DFT results

* Sn3SiGe4 in R3m: PET-OMAD-S (machine-learned potential) heat of formation 0.10 eV atom⁻¹
* NbAgCu4 in F-43m, on the lattice of NbRuCu4: SevenNet-0 (machine-learned potential) softest optical mode frequency at q = 0 (negative if unstable) 77.29 cm⁻¹
* La2SrS2F4 in I4/mmm: AM05 volume 17.7 Å3/atom
* ordered CdBr1.5Cl1.5 in C2: DSH calculated bandgap energy 5.66 eV
* Zr2Ag4Se3S3 in Cm: DFT (PBEsol) electron band mass 1.06 m₀
* PbSi5C6 in Pmm2: WC calculated minimum vertical band gap 0.725 eV
* TiCdCu2S2Se2 in Fmm2: DFT-LDA volume 20.6 Å3/atom
* Pb3Mg2S3Se2 in R3m: OFR2 volume 23.4 Å3/atom
* ZrCdN2 in R-3m: DFT-LDA Hill-averaged shear modulus GH 74.03 GPa, polycrystalline Young's modulus (Hill) 197.9 GPa, C11 412.2 GPa, C12 127.9 GPa, C13 116.3 GPa
* Al3CuAg2 in P-3m1: HSE06 hybrid DFT volume 15.6 Å3/atom
* TaNb2W3 in P4/mmm: HSE06 hybrid DFT (remark: without LO-TO splitting) highest optical phonon frequency at Γ 250 cm⁻¹
* Y2SrSe4 in Fd-3m: B1WC calculated bandgap energy 3.17 eV
* Ag2CrInO4 in C2/m: DFT (PBEsol) (remark: not the ground state; doubtful: the gap is so narrow that the bands may be inverted) electron band mass 0.67 m₀
* CsRbO in F-43m: DD-PBE0 calculated bandgap energy 3.38 eV
* SnGaRh6Ca2Ge2 in P-6m2: HSE06 hybrid DFT heat of formation -0.82 eV atom⁻¹
* Sn3Fe6TiHf2 in Immm: DFT-LDA density of electronic states g(E) within roughly 0.4 eV on either side of the Fermi level 0.594 states/eV per atom
* Fe3YLa2Si6 in C2/m: PET-OMat-S (machine-learned potential) compression modulus 107 GPa
* ZrS2 in P63mc, +3.6% uniaxial strain along [0001]: HSE06+D3 mean transverse strain ε_trans -0.082 %
* Al2Sc in P6_3/mmc: r2SCAN meta-GGA resistivity ρ at 300 K 16.3 micro-ohm cm
* WPtAu in I4mm, on the lattice of WPtNi: r2SCAN+rVV10 density of electronic states g(E) within roughly 0.2 eV on either side of the Fermi level 0.417 states/eV per atom, average Fermi velocity 6.764 10⁵ m/s, directionally averaged bare plasma frequency 6.702 eV, unscreened plasma energy in the basal plane 7.205 eV, bulk resistivity × MFP, directional mean 8.742 10⁻¹⁶ Ω m², basal-plane ρλ 7.677 10⁻¹⁶ Ω m²
* zinc blende AlAs, -1% equibiaxial strain in (111): DFT (PBEsol) volume 22.6 Å3/atom [lab value: unstrained AlAs (F-43m): volume 22.67 Å³/atom (diffraction)]
* SrSbH in R3m: PET-OMat-S (machine-learned potential) (remark: without LO-TO splitting) highest optical phonon frequency at Γ 1684 cm⁻¹
* Ga5Al3N6As2 in P3m1: DFT (PBEsol) unit cell dimension a 3.322 Å, cell parameter along the c axis 22.48 Å, mass per unit volume 5.128 g/cc, nearest-neighbor distance averaged over all atoms 1.995 Å
* Ga2ZnPt2 in P-3m1: r2SCAN+D3(BJ)-ATM+SOC volume 16.0 Å3/atom
* LiZn2GaAl in I-4m2: HSE06 hybrid DFT (remark: doubtful: the cell is unstable against strain in DFT) C11 37.26 GPa, C12 82.96 GPa, C13 30.19 GPa, C33 125.5 GPa, C44 19.46 GPa
* MgCuNi2C in P4/mmm: DFT (PBEsol) C33 317.3 GPa, C44 48.62 GPa, Poisson's ratio (Voigt–Reuss–Hill average) 0.318, polycrystalline longitudinal sound velocity 6.505 km/s, transverse elastic wave velocity in the polycrystal 3.362 km/s, ΘD (elastic) 502.9 K
* ordered SrBr0.25Cl1.75 in Pm: r2SCAN meta-GGA (remark: doubtful) hole conductivity effective mass (directional harmonic mean) 1.623 m₀
* Al2GaN3 in I-4m2, biaxially strained by -3% in the (001) plane, cell otherwise fixed: HSE06@PBE calculated bandgap energy 4.46 eV [lab value: Al2GaN3 (alloy, P63mc): band gap 4.87 eV (film, optical transmittance and reflectance)]
* AlFe2Zr2 in Immm, under uniaxial strain of +3% in the [100] direction: DFT-LDA volume 15.5 Å3/atom
* MgZrRuAg in P4mm, on the lattice of MgZrRuRh: rSCAN density of electronic states g(E) within roughly 0.2 eV on either side of the Fermi level 0.543 states/eV per atom, average Fermi velocity 3.963 10⁵ m/s
* Mg3ZnSe4 in R-3m: DFT (PBEsol) (remark: doubtful) static εr 26.1
* Cd3BeS3Se in P3m1, under 1 GPa: DFT (PBEsol) (remark: doubtful) static εr 10.0